First-principles data

Crystal; Space group; Case; Method; Remark; Result; observed
ZnHg2Sn2S5; I-4m2; -; SCAN+rVV10; -; calculated minimum direct band gap 0.810 eV; -
TiNb4AlC2; P-6m2; -; HSE06; -; density of states within about 0.2 eV of the Fermi energy 0.560 states/eV per atom; -
Sn2Co; I4/mcm; +2.4% uniaxial strain along [100], other dimensions held; r2SCAN; -; lowest ω_opt(Γ) (< 0 if imaginary) 94.72 cm^-1; -
Al2GaBN4; I-4; -3% biaxial strain in the (001) plane; PBEsol; -; "a 4.107 angstrom; cell length c 8.623 angstrom; density 4.351 g/cm3; nearest-neighbor distance averaged over all atoms 1.709 angstrom; shortest B nearest-neighbour distance 1.603 angstrom; largest B–ligand distance in the first coordination shell 1.603 angstrom"; -
Bi2S2Se; R-3m; -; LDA; doubtful: it includes the strain energy of another functional's geometry; ΔH_f -0.39 eV atom⁻¹; -
ordered Ta5Mo0.5W0.5; C2/m; -; PBEsol; without LO-TO splitting; ω_max(Γ) 201 cm^-1; -
B2CTe; I-42d; -; HSE06; -; calculated minimum direct band gap 0.989 eV; -
Si2CN4; Aea2; -1.2% uniaxial strain along [100]; PBEsol; -; "strain energy per atom 0.799 meV/atom; σ_uniaxial (tensile > 0) -1.579 GPa"; -
B2 CsI; -; at 2 GPa; r2SCAN; -; atomic volume 43.6 Å3/atom; CsI (Pm-3m) at ambient pressure: volume 47.62 Å³/atom (diffraction)
RbKAuAs; Amm2; -; WC; -; electron effective mass m* 0.32 m_0; -
Cd2HgZnSe2S2; Pmm2; -; GLLB-SC; -; electron effective mass m* 0.10 m_0; -
MgZn3Se2Te2; P3m1; -3.6% biaxial strain in the (0001) plane, other dimensions held; PBEsol; -; "strain energy per atom 26.65 meV/atom; average in-plane stress (tensile positive) -4.894 GPa"; -
GaSc4As5; Imm2; -; r2SCAN; -; atomic volume 27.2 Å3/atom; -
Ga8NP7; P-4m2; -; HSE12; -; calculated minimum direct band gap 1.709 eV; -
FeLiF4; Cmmm; -; MS1; -; "hole effective mass m_h* harmonically averaged over directions 1.964 m_0; highest spin moment of any atom 4.264 μB"; -
ordered Ga0.8Al0.2P0.2Sb0.8; R3m; -; BLYP; -; density of states within about 0.2 eV of the Fermi energy 0.040 states/eV per atom; -
ordered In0.4Ga0.6N; R3m; -; HSE06; -; calculated band gap 1.29 eV; In0.4Ga0.6N (alloy, P63mc): band gap 2.05 eV (film, optical transmission)
ordered LiBeP0.5Sb0.5; P4mm; -; HSE06; -; calculated band gap 1.15 eV; -
NaKPH; P3m1; -; PBEsol; without LO-TO splitting; ω_max(Γ) 2106 cm^-1; -
beta-W; -; +1.2% biaxial strain in the (110) plane; MACE-MPA-0 (machine-learned potential); -; "strain energy per atom 4.796 meV/atom; average in-plane stress (tensile positive) 3.934 GPa"; -
IrTiP; P-62m; -; r2SCAN; -; atomic volume 13.9 Å3/atom; -
ordered Ga0.75Al0.25Sb; P-43m; at 4 GPa; r²SCANh; -; calculated band gap 1.28 eV; -
In2Sc2N; R-3m; -; r²SCAN+rVV10; -; density of states within about 0.2 eV of the Fermi energy 0.543 states/eV per atom; -
Cu3Ti; Pmmn; -1% uniaxial strain along [100]; SG4; -; "density of states within about 0.2 eV of the Fermi energy 0.654 states/eV per atom; strain energy per atom 1.038 meV/atom; σ_uniaxial (tensile > 0) -2.501 GPa"; -